optB88-vdW predicts that In8WSSe6 in P3m1 (at 1 GPa) has a density of states within about 0.4 eV of the Fermi level of 0.270 states/eV per atom. r²SCAN gives Pt3IrSi4 in Cm a density of states within about 0.4 eV of the Fermi level of 0.214 states/eV per atom. PBEsol gives Fe<sub>2</sub>CoPd in P4/mmm a density of states within about 0.4 eV of the Fermi level of 0.832 states/eV per atom, a spin polarisation near the Fermi level of -59.96 % and a largest spin moment on one atom of 2.934 μB. r2SCAN+SOC predicts that Pt<sub>2</sub>Pd<sub>2</sub>GeSi in Cm has a density of states within about 0.4 eV of the Fermi level of 0.321 states/eV per atom. MS2 predicts that ZrTi<sub>5</sub>N<sub>6</sub> in C2/m (ε = +1.5% along [100], all other strain components zero) has a density of states within about 0.4 eV of the Fermi level of 0.408 states/eV per atom. PBEsol predicts that L10 iron palladium in P4/mmm (antiferromagnetic order between adjacent (100) planes) has a density of states within about 0.4 eV of the Fermi level of 1.133 states/eV per atom, a largest spin moment on one atom of 2.883 μB and an energy relative to the ferromagnetic start of 96.78 meV per Fe atom. Experimentally, FePd (P4/mmm) has an ordered moment of 3.01 μB (for Fe, extrapolated from room temperature to 0 K, by neutron diffraction). PBE gives WMo7Ir5Pt3 in Pm (+2% uniaxial strain along [001], other dimensions held) a density of states within about 0.4 eV of the Fermi level of 0.615 states/eV per atom. PBE+D3(BJ) gives Hf<sub>3</sub>V<sub>2</sub>Se<sub>10</sub> in P-3m1 a density of states within about 0.4 eV of the Fermi level of 0.405 states/eV per atom, a spin polarisation near the Fermi level of 59.76 % and a largest spin moment on one atom of 1.269 μB. PBE predicts that Ti3VO8 in P-4m2 (+3% uniaxial strain along [001], other dimensions held) (remark: doubtful: the average over energy may be far from the value at the Fermi level itself, and can even change the other way) has a density of states within about 0.4 eV of the Fermi level of 0.242 states/eV per atom and a spin polarisation near the Fermi level of 91.43 %. vdW-DF-cx predicts that VTaSe<sub>4</sub> in P-6m2 (antiferromagnetic order between adjacent (10-10) planes) (remark: doubtful) has a density of states within about 0.4 eV of the Fermi level of 0.732 states/eV per atom. LDA predicts that TaNb5CN5 in P3m1 has a density of states within about 0.4 eV of the Fermi level of 0.446 states/eV per atom. AM05+U gives WV<sub>3</sub>O<sub>8</sub> in C2/m a density of states within about 0.4 eV of the Fermi level of 0.159 states/eV per atom, a spin polarisation near the Fermi level of 77.76 % and a largest spin moment on one atom of 1.800 μB. PBEsol gives monoclinic RhBi<sub>2</sub> ((001)-plane biaxial strain: +1.5%) a density of states within about 0.4 eV of the Fermi level of 0.377 states/eV per atom, an energy relative to the unstrained cell of 6.018 meV/atom and a mean in-plane stress, positive in tension of 2.644 GPa. PBE predicts that B<sub>3</sub>V<sub>3</sub>N<sub>8</sub> in P-6 (remark: doubtful) has a density of states within about 0.4 eV of the Fermi level of 0.173 states/eV per atom. PBE predicts that WMo<sub>7</sub>N<sub>8</sub> in P2/m ((100)-plane biaxial strain: +1%) has a density of states within about 0.4 eV of the Fermi level of 0.496 states/eV per atom, an energy relative to the unstrained cell of 4.441 meV/atom and a mean in-plane stress, positive in tension of 7.184 GPa. PBE predicts that AlNbC<sub>2</sub> in P-6 has a density of states within about 0.4 eV of the Fermi level of 0.467 states/eV per atom. PBE predicts that TaNbN<sub>2</sub> in P-6 (ε = -4.5% along [0001], all other strain components zero) has a density of states within about 0.4 eV of the Fermi level of 0.113 states/eV per atom, an energy relative to the unstrained cell of 52.12 meV/atom and a uniaxial stress, positive in tension of -33.48 GPa. rev-vdW-DF2 predicts that NbTa<sub>2</sub>ReTe<sub>8</sub> in P3m1 (remark: doubtful) has a density of states within about 0.4 eV of the Fermi level of 0.728 states/eV per atom. LAK gives Nb6SiC2N3 in Amm2 (+1.6% uniaxial strain along [001]) a density of states within about 0.4 eV of the Fermi level of 0.468 states/eV per atom. PBEsol gives CoNi<sub>3</sub>Si<sub>8</sub> in Pm-3m ((001)-plane biaxial strain: +1.5%) (remark: doubtful) a density of states within about 0.4 eV of the Fermi level of 0.181 states/eV per atom. PBE+D3(BJ) predicts that W₃ReS₈ in P-6m2 has a density of states within about 0.4 eV of the Fermi level of 0.249 states/eV per atom. PBEsol predicts that cubic cobalt diselenide has a density of states within about 0.4 eV of the Fermi level of 0.721 states/eV per atom. LDA gives HfW<sub>2</sub>VSi<sub>4</sub> in Pm a density of states within about 0.4 eV of the Fermi level of 0.640 states/eV per atom, a spin polarisation near the Fermi level of 3.29 % and a largest spin moment on one atom of 0.456 μB. PBE predicts that Ti<sub>3</sub>NbNi<sub>2</sub>Al<sub>6</sub> in P2/m has a density of states within about 0.4 eV of the Fermi level of 0.612 states/eV per atom. LDA predicts that SbB<sub>5</sub>N<sub>6</sub> in P-6m2 has a density of states within about 0.4 eV of the Fermi level of 0.131 states/eV per atom. rVV10 gives pyrite-type palladium diselenide a density of states within about 0.4 eV of the Fermi level of 0.584 states/eV per atom. WC gives MoReS<sub>2</sub>Te<sub>2</sub> in Imm2 ((001)-plane biaxial strain: +2.4%) (remark: doubtful: the average over energy may be far from the value at the Fermi level itself, and can even change the other way) a density of states within about 0.4 eV of the Fermi level of 0.431 states/eV per atom. r²SCAN gives HfSiCSn in Cm (at 0.5 GPa) a density of states within about 0.4 eV of the Fermi level of 0.423 states/eV per atom. PBEsol predicts that Nb2CN in R-3m has a density of states within about 0.4 eV of the Fermi level of 0.326 states/eV per atom and an energy relative to the Imma order of -13.07 meV/atom. PBE predicts that pyrite-type nickel disulfide has a density of states within about 0.4 eV of the Fermi level of 0.730 states/eV per atom. r2SCAN+rVV10 predicts that TaMoPt<sub>2</sub>Se<sub>8</sub> in P-6m2 (+0.8% axial strain in the [1-100] direction) has a density of states within about 0.4 eV of the Fermi level of 0.515 states/eV per atom, an energy relative to the unstrained cell of 0.445 meV/atom and a uniaxial stress, positive in tension of 0.870 GPa. PBE predicts that Ti<sub>2</sub>NbMoS<sub>8</sub> in C2/m ((100)-plane biaxial strain: +0.5%) has a density of states within about 0.4 eV of the Fermi level of 0.473 states/eV per atom.